First-principles data

DFT (r2SCAN) gives the Ti-Co-Al compound TiCoAl2 in Fm-3m, No. 225 (remark: without LO-TO splitting) a highest Γ-point phonon frequency of 367 cm-1.
PBE+D3(BJ) predicts that ZrNbSe4 (zirconium niobium selenide) in P-3m1, No. 164 has a ρλ figure of merit for c-axis transport of 249.5 10⁻¹⁶ Ω m².
HSE03 predicts that Sb2SeTe2 in C2/m, No. 12 has a calculated Eg of 0.2 eV. Experiment gives Sb2SeTe2 (alloy, R-3m) a band gap of 0.38 eV (4.2 K, infrared transmission).
DFT-PBE predicts that WMo2N3 (tungsten molybdenum nitride) in C2/m, No. 12 has a lattice constant a of 12.47 Å, a lattice parameter b of 2.858 Å, a unit-cell edge length c of 7.574 Å, a crystal density of 11.41 g cm⁻³, an average nearest-neighbor distance of 2.176 Å and a lattice angle β of the conventional cell of 115.8 deg.